Q: What does GGA-PBE give for Cr2PSb [P-6m2, No. 187] (remark: not the ground state)?
A: The DOS within ~0.2 eV of EF is 0.755 states/eV per atom, the ⟨vF⟩ is 2.646 10⁵ m/s, the degree of spin polarisation around EF is 15.53 % and the highest spin magnetic moment among all atomic sites is 2.337 Bohr magnetons.

Task: estimate the GGA-PBEsol result for AuSbS2 [R-3m, No. 166].
Answer: DOS within ~0.2 eV of EF 0.298 states/eV per atom and ⟨vF⟩ 6.624 10⁵ m/s

Task: estimate the optB88-vdW result for SnReS4 [P-6m2, No. 187] (+3% uniaxial strain along [1-100], other dimensions held).
Answer: DOS within ~0.2 eV of EF 0.332 states/eV per atom

Q: What does GGA-PBEsol give for Ba2FeMoSe6 [I4/m, No. 87] (remark: doubtful)?
A: The DOS within ~0.2 eV of EF is 0.501 states/eV per atom, the degree of spin polarisation around EF is -67.21 % and the highest spin magnetic moment among all atomic sites is 2.522 Bohr magnetons.

Task: estimate the WC result for W2Mg3 [Fmmm] (on the lattice of W2Al3).
Answer: DOS within ~0.2 eV of EF 0.436 states/eV per atom

Q: What does GGA-PBEsol give for MgFeO2 [R-3m, No. 166]?
A: The DOS within ~0.2 eV of EF is 0.428 states/eV per atom, the ⟨vF⟩ is 2.056 10⁵ m/s, the degree of spin polarisation around EF is -100 % and the highest spin magnetic moment among all atomic sites is 3.579 Bohr magnetons.

Task: estimate the LDA result for Sc2VN3 [P-3m1] (+2.4% uniaxial strain along [11-20]).
Answer: DOS within ~0.2 eV of EF 0.286 states/eV per atom, strain energy per atom 7.545 meV per atom and stress along the uniaxial loading direction (positive for tension) 10.21 GPa

Task: estimate the PW91 result for dinickel germanide (Ni2Ge) [P63/mmc, No. 194] (on the lattice of Ni2Si).
Answer: DOS within ~0.2 eV of EF 0.576 states/eV per atom and highest spin magnetic moment among all atomic sites 0.000 Bohr magnetons

Q: What does GGA-PBEsol give for Si4GeSn3 [P2, No. 3] (+1% uniaxial strain along [010])?
A: The DOS within ~0.2 eV of EF is 0.043 states/eV per atom, the strain energy per atom is 0.598 meV per atom and the stress along the uniaxial loading direction (positive for tension) is 0.767 GPa.

Task: estimate the LDA result for ilmenite CoMnO3 (+0.8% biaxial strain in the (0001) plane) (remark: not the ground state).
Answer: DOS within ~0.2 eV of EF 0.688 states/eV per atom, degree of spin polarisation around EF -84.93 % and highest spin magnetic moment among all atomic sites 2.925 Bohr magnetons

Q: What does GGA-PBE give for TiTaNbMo3 [Cmm2, No. 35]?
A: The DOS within ~0.2 eV of EF is 0.967 states/eV per atom.

Task: estimate the r²SCAN result for AuTe2I [Pmma, No. 51] (-1.6% uniaxial strain along [010]) (remark: doubtful).
Answer: DOS within ~0.2 eV of EF 0.085 states/eV per atom

Task: estimate the AM05 result for AlAg [R-3m, No. 166].
Answer: DOS within ~0.2 eV of EF 0.309 states/eV per atom and ⟨vF⟩ 10.24 10⁵ m/s

Q: What does GGA-PBE give for CoTi2 [P-3m1]?
A: The DOS within ~0.2 eV of EF is 1.202 states/eV per atom and the ⟨vF⟩ is 2.620 10⁵ m/s.

Q: What does SCAN give for tungsten diphosphide (WP2) [C2/m, No. 12] (+0.8% uniaxial strain along [010])?
A: The DOS within ~0.2 eV of EF is 0.243 states/eV per atom.

Task: estimate the r²SCAN+rVV10 result for PbGe2SnTe5 [P3m1] (at 1 GPa) (remark: doubtful).
Answer: DOS within ~0.2 eV of EF 0.390 states/eV per atom

Task: estimate the r²SCAN result for aluminum arsenide (AlAs) [R-3m, No. 166].
Answer: DOS within ~0.2 eV of EF 0.351 states/eV per atom and ⟨vF⟩ 7.247 10⁵ m/s

Task: estimate the GGA-PBE result for Be2Sc [Fd-3m] (at 9 GPa) (remark: doubtful).
Answer: DOS within ~0.2 eV of EF 0.529 states/eV per atom

Task: estimate the r²SCAN result for HfRu2NiSi4 [Pm] (+1% uniaxial strain along [001], other dimensions held).
Answer: DOS within ~0.2 eV of EF 0.296 states/eV per atom, strain energy per atom 1.342 meV per atom and stress along the uniaxial loading direction (positive for tension) 3.112 GPa

Task: estimate the GGA-PBEsol result for Cr2In [I4/mmm, No. 139] (+1.8% shear strain between [100] and [001]).
Answer: DOS within ~0.2 eV of EF 0.908 states/eV per atom, ⟨vF⟩ 2.819 10⁵ m/s, strain energy per atom 1.387 meV per atom and shear stress component 1.750 GPa

Q: What does r²SCAN+rVV10 give for MnFeAl2Sn2 [P-4m2] (-2.4% biaxial strain in the (001) plane)?
A: The DOS within ~0.2 eV of EF is 0.549 states/eV per atom, the degree of spin polarisation around EF is -46.84 % and the highest spin magnetic moment among all atomic sites is 2.925 Bohr magnetons.

Task: estimate the LDA result for AlBAsSb [R3m] (+1.5% biaxial strain in the (0001) plane).
Answer: DOS within ~0.2 eV of EF 0.142 states/eV per atom

Task: estimate the PBE+SOC result for PbSiGe2 [Pmm2] (+1.6% uniaxial strain along [100], other dimensions held).
Answer: DOS within ~0.2 eV of EF 0.084 states/eV per atom

Q: What does GGA-PBEsol give for CuPtInPb [F-43m, No. 216] (on the lattice of LiPtInPb)?
A: The DOS within ~0.2 eV of EF is 0.534 states/eV per atom and the ⟨vF⟩ is 7.673 10⁵ m/s.

Task: estimate the LDA result for TaZrS4 [P-6m2, No. 187] (on the lattice of TaMoS4).
Answer: DOS within ~0.2 eV of EF 0.438 states/eV per atom

Q: What does LDA give for SnCd2Se2Te [P3m1, No. 156]?
A: The DOS within ~0.2 eV of EF is 0.155 states/eV per atom.

Q: What does GGA-PBE give for CsTiBr3 [P63/mmc, No. 194] (+3% uniaxial strain along [1-100], other dimensions held)?
A: The DOS within ~0.2 eV of EF is 0.751 states/eV per atom, the degree of spin polarisation around EF is 82.42 %, the highest spin magnetic moment among all atomic sites is 1.155 Bohr magnetons, the strain energy per atom is 1.311 meV per atom and the stress along the uniaxial loading direction (positive for tension) is 0.510 GPa.

Q: What does PBEsol+D3 give for InAl [R-3m, No. 166]?
A: The DOS within ~0.2 eV of EF is 0.447 states/eV per atom and the ⟨vF⟩ is 13.48 10⁵ m/s.

Q: What does AM05 give for La2BiTiO6 [Fm-3m, No. 225]?
A: The DOS within ~0.2 eV of EF is 0.716 states/eV per atom.

Task: estimate the GGA-PBE result for D03 Fe3Ga.
Answer: DOS within ~0.2 eV of EF 0.937 states/eV per atom, ⟨vF⟩ 2.568 10⁵ m/s, degree of spin polarisation around EF -44.59 % and highest spin magnetic moment among all atomic sites 2.423 Bohr magnetons
Experiment gives it an ordered moment of 2.5 μB (for Fe).

Task: estimate the GGA-PBE result for NbMoO4 [Cmmm, No. 65].
Answer: DOS within ~0.2 eV of EF 0.583 states/eV per atom

Q: What does GGA-PBE give for Li2HfVO4 [P4/mmm, No. 123]?
A: The DOS within ~0.2 eV of EF is 0.254 states/eV per atom, the degree of spin polarisation around EF is 48.53 % and the highest spin magnetic moment among all atomic sites is 1.454 Bohr magnetons.